Calculated properties

DFT-PBEsol run on rhombohedral Ir₃Te₄ (space group R3̄m), biaxially strained by +0.8% in the (112̄0) plane finished: density of states within about 0.2 eV of the Fermi level = 0.856 states/eV per atom, energy relative to the unstrained cell = 0.962 meV/atom, mean in-plane stress, positive in tension = 0.803 GPa
rVV10 run on monoclinic C₇H₆P₂ (space group P2₁) (remark: doubtful: the cell isn't fully relaxed) finished: theoretical band gap = 2.0 eV
MACE-MPA-0 (machine-learned potential) run on rhombohedral In₄AlP₄Sb (space group R3m) finished: bulk modulus = 64 GPa
DFT-r2SCAN run on tetragonal MgCdSe₂ (space group I4̄2d) finished: theoretical band gap = 2.1 eV
M06-SX run on BeHg3S4 (space group P-43m), -1.2% biaxial strain in the (001) plane finished: theoretical band gap = 1.5 eV
DFT-HSE06 run on hexagonal palladium silicide, uniaxial strain ε = +0.75% along [112̄0] finished: volume = 14 Å³/atom; vs experiment: unstrained Pd2Si (P-62m): volume 13.94 Å³/atom (diffraction)
AM05 run on Cu3Au-type TiPt₃ (remark: doubtful) finished: density of states within about 0.2 eV of the Fermi level = 0.433 states/eV per atom, mean Fermi velocity = 2.437 10⁵ m/s
vdW-DF2 run on tetragonal VMo₈ (space group I4/mmm) finished: density of states within about 0.2 eV of the Fermi level = 0.623 states/eV per atom
optB88-vdW run on rhombohedral Ca₂OsBiO₆ (space group R3̄), biaxially strained by -1% in the (0001) plane finished: net magnetic moment = 0.3 μB/atom
r²SCAN+D3(BJ) run on monoclinic C₄H₆N₂Se₃ (space group P2₁/c) finished: formation energy = 0.1 eV/atom
MACE-MPA-0 (machine-learned potential) run on monoclinic Sr₂ScRuO₆ (space group C2/m) finished: volume = 13 Å³/atom
WC run on hexagonal NbCu₂ (space group P6/mmm) finished: density of states within about 0.2 eV of the Fermi level = 0.306 states/eV per atom, mean Fermi velocity = 5.421 10⁵ m/s
TM run on face-centered tetragonal indium, uniaxial strain ε = +2% along [001] finished: reflectance at 589 nm = 91.32 %, refractive index at 589 nm = 0.931, extinction coefficient at 589 nm = 6.258, refractive index at 193 nm = 0.088, extinction coefficient at 193 nm = 1.796; vs experiment: unstrained In (I4/mmm): refractive index 1.29 (at 600 nm, 298 K)
DFT-r2SCAN run on D022 ZrAl3 (space group I4/mmm) finished: volume = 17 Å³/atom
DFT-r2SCAN run on monoclinic Ag₂HgSnSTe₃ (space group Cm), biaxially strained by +0.8% in the (010) plane finished: longest distance from S to its first shell of neighbours = 2.814 Å, strain normal to the (010) plane = -0.723 %
DFT-HSE06 run on trigonal Cd₂HgSSe₂ (space group P3̄m1) finished: density of states within about 0.2 eV of the Fermi level = 0.160 states/eV per atom
DFT-r2SCAN run on cubic Y₆Ga₂O (space group Fm3̄m) finished: volume = 24 Å³/atom
MACE-MPA-0 (machine-learned potential) run on monoclinic Na₂CdPbO₄ (space group P2/m) finished: volume = 14 Å³/atom
r²SCAN+SOC run on orthorhombic Ga₄SnSb₂Te (space group Fmm2), atomic ordering with Fmm2 symmetry (remark: doubtful: it includes the strain energy of another functional's geometry) finished: energy relative to the I-42m order = 14.96 meV/atom
SG4 run on trigonal Hf₂Sn₃S₄Se₆ (space group P3m1) (remark: doubtful: it includes the strain energy of another functional's geometry) finished: formation energy = -0.8 eV/atom
DFT-HSE06 run on tetragonal Sr₂Ca₂SbBiO (space group I4mm) finished: volume = 28 Å³/atom
DFT-HSE06 run on orthorhombic ZnNi₅ (space group Cmmm), uniaxial ε_[100] = +3%, ε_⊥ = 0 finished: density of states within about 0.2 eV of the Fermi level = 0.353 states/eV per atom, spin polarisation near the Fermi level = -40.41 %, largest spin moment on one atom = 0.822 μB
BLYP run on orthorhombic PbAu₂SiSe₄ (space group I222) finished: theoretical band gap = 1.6 eV
DFT-HSE06 run on cubic V₃CuN (space group Pm3̄m), cell parameters taken from Co₃CuN finished: bulk modulus = 337 GPa